Co3PtNi3(0001) in P63/m, #176, 10.2 Å thin film; HSEsol; calculated band gap: 0.0 eV
Sr4Bi2S in I4/mmm; r2SCAN+SOC; calculated band gap: 0.4 eV
ScZrPSe(11-20) in R3m, #160, 9.2 Å thin film; HSE06; calculated band gap: 0.0 eV
Sc3Ag2Ga4 in C2/m; HSE06; calculated band gap: 0.0 eV
FeCo3Pd2 in P3m1; HSE06; calculated band gap: 0.0 eV
Li3Ba2NbN4(001) in C2/c, #15, 14.3 Å thin film; HISS+SOC; calculated band gap: 2.7 eV
SmCo2Si2(101) in I4/mmm, #139, 3.6 Å thin film; PBEsol; calculated band gap: 0.0 eV
Sc2PdCu2(101) in I4/mmm, #139, 9.6 Å thin film; r2SCAN+SOC; calculated band gap: 0.0 eV
LaAuSn in P63mc, (11-20) surface, 4.8 Å film; HSE06; calculated band gap: 0.3 eV
Pb4Sn2S2Te3Se in Cm; HSE03; calculated band gap: 0.4 eV
CoC4N2H4Cl2 in Cmmm, sheet, 1 layer; HISS; calculated band gap: 3.2 eV
YNiGa2(001) in Cmcm, #63, 6.6 Å thin film; PBEsol+DMFT; calculated band gap: 0.0 eV
Na2PtSe2 in Cmc21, #36; HSE06; calculated band gap: 1.8 eV
Hf5SSe8Te in Cm, #8; HSE03; calculated band gap: 0.9 eV
V4FeGe3(101) in I4/mcm, #140, 8.5 Å thin film; BEEF-vdW; calculated band gap: 0.0 eV
MgPt3Ga3 in R-3, (0001) surface, 11.5 Å film; HSE06; calculated band gap: 0.0 eV
Zr2SSeTe2 in Pm, #6, isolated sheet, 4 layers thick; HSE06+D3(BJ) (remark: doubtful); calculated band gap: 0.3 eV
MgZrO3 (magnesium zirconate) in R-3, #148, (0001) surface plane, 9.4 Å thin film; HSE06; calculated band gap: 5.8 eV
K2AuBr5 in I4mm, #107; r2SCAN; calculated band gap: 1.0 eV
VIr5(100) in Cmmm, #65, 5.7 Å thin film; HSE12+SOC; calculated band gap: 0.0 eV
Pd3V2S8 in P-3m1, #164; vdW-DF; calculated band gap: 1.2 eV
VNi3(10-10) in P63/mmc, #194, 8.5 Å thin film; vdW-DF-cx; calculated band gap: 0.0 eV
PtIn2(101) in I4/mcm, #140, 4.2 Å thin film; HSE06; calculated band gap: 0.0 eV
AuGaSe2(101) in I-42m, #121, 5.1 Å thin film; HISS; calculated band gap: 2.9 eV
W2CoNi in C2/m, #12; HSE06; calculated band gap: 0.0 eV
B-tantala(001), 8.0 Å thin film; HSEsol; calculated band gap: 4.4 eV [observed: Ta2O5 (phase not stated): band gap 4.0 eV (n-type)]
Zn4Sn3GeN8 in P1, #1; HSE06; calculated band gap: 1.7 eV
zircon-type lutetium orthovanadate(100), 3.5 Å thin film; HSE06; calculated band gap: 5.0 eV [observed: bulk LuVO4 (I41/amd): band gap 3.87 eV (luminescence excitation spectra)]
CsKI2O6 in Pm, #6; SOGGA; calculated band gap: 2.3 eV
HfTa4C5 (tetratantalum hafnium pentacarbide) in I4/m, #87, (001) surface plane, 6.7 Å thin film; HSE06; calculated band gap: 0.0 eV
Ba2SrReO6(010) in C2/m, #12, 11.9 Å thin film; HSE03; calculated band gap: 0.0 eV
Hf2CrN3 in I4/mmm, (001) surface, 19.7 Å film; HSEsol; calculated band gap: 0.0 eV